DFT results

At the DFT-HSE06 level, GaTeCl in Pnnm shows a calculated least direct gap of 2.97 eV.
According to r2SCAN+rVV10, barium zirconium selenide (Ba2ZrSe4) in I4/mmm, tetragonal has a calculated least direct gap of 0.72 eV.
According to DFT-HSE06, WTeO6 in R-3, rhombohedral has a calculated least direct gap of 3.85 eV.
According to DFT-HSE06, cesium sodium tantalum oxide (Cs3Na2TaO5) in P-1, triclinic has a calculated least direct gap of 4.20 eV and a calculated band gap with spin-orbit coupling of 4.16 eV.
At the r2SCAN+rVV10 level, Rb2HgTe2 in Ibam shows a calculated least direct gap of 1.66 eV.
According to DFT-HSE06, LiSiON in Pnma, orthorhombic has a calculated least direct gap of 6.79 eV.
At the DFT-HSE06 level, Ca2NH in R-3m shows a calculated least direct gap of 2.94 eV.
At the DFT-HSE06 level, Ca2NBr in R-3m shows a calculated least direct gap of 3.55 eV.
According to DFT-r2SCAN, MgHCl in Pnma has a calculated least direct gap of 5.24 eV.
When PbTe (rocksalt, Fm-3m) is measured, the smallest direct gap is 0.32 eV (300 K). At the DFT-HSE06 level, lead telluride (PbTe) in P6_3/mmc, hexagonal shows a calculated least direct gap of 0.46 eV.
At the DFT-HSE06 level, sodium lutetium indium oxide (Na2LuInO4) in C2/m, monoclinic shows a calculated least direct gap of 4.26 eV.
Experimentally, HgI2 (tetragonal (red), P42/nmc) has a band gap of 2.1 eV (single crystal). Experimentally, HgI2 (α, tetragonal, red, P42/nmc) has a density of 6.36 g/cm³ (293 K). According to HSE06+D3, HgI2 in Pnma has a calculated least direct gap of 2.27 eV, a density of 6.46 g/cm³ and an energy above competing phases of 13 meV/atom.
At the DFT-HSE06 level, Ag2GaTe2Br in I-4m2 shows a calculated least direct gap of 0.82 eV, a density of 5.52 g/cm³ and an energy above competing phases of 39 meV/atom.
At the DFT-PBEsol level, lithium aluminum bromide (LiAlBr4) in P2_1/m, monoclinic shows a calculated least direct gap of 4.46 eV.
At the DFT-HSE06 level, cesium tin bromide (CsSnBr3) in P4/mbm, tetragonal shows a calculated least direct gap of 0.92 eV.
At the DFT-HSE06 level, magnesium zinc telluride (Mg3ZnTe4) in I-42m, tetragonal shows a calculated least direct gap of 3.00 eV.
At the DFT-HSE06 level, Ag2ZrCl6 in P-31m shows a calculated least direct gap of 3.70 eV.
Experimentally, AgNbO3 (Pbcm) has a band gap of 2.8 eV (polycrystal, UV-vis absorption). At the DFT-HSE06 level, silver niobium oxide (AgNbO3) in R3c, rhombohedral shows a calculated least direct gap of 3.57 eV.
Experimentally, ZnIn2S4 (hexagonal, P63mc) has a band gap of 2.5 eV (powder, 300 K, UV-Vis diffuse reflectance). At the DFT-HSE06 level, ZnIn2S4 in P21/m shows a calculated least direct gap of 2.48 eV.
At the DFT-HSE06 level, chiolite Na5Al3F14 shows a calculated least direct gap of 9.21 eV.
According to DFT-HSE06, RbSb2F7 in P2_1/m, monoclinic has a calculated least direct gap of 5.97 eV and a calculated band gap with spin-orbit coupling of 5.92 eV.
According to DFT-HSE06, potassium palladium selenide (KPd2Se3) in R-3m, rhombohedral has a calculated least direct gap of 1.13 eV.
At the DFT-HSE06 level, copper gold sulfide (CuAuS) in Cmcm, orthorhombic shows a calculated least direct gap of 1.42 eV, a density of 8.41 g/cm³ and an energy above competing phases of 33 meV/atom.
Experimentally, BaSnS2 (P21/c) has a band gap of 2.4 eV (monoclinic). At the DFT-HSE06 level, BaSnS2 in P21/c shows a calculated least direct gap of 2.54 eV.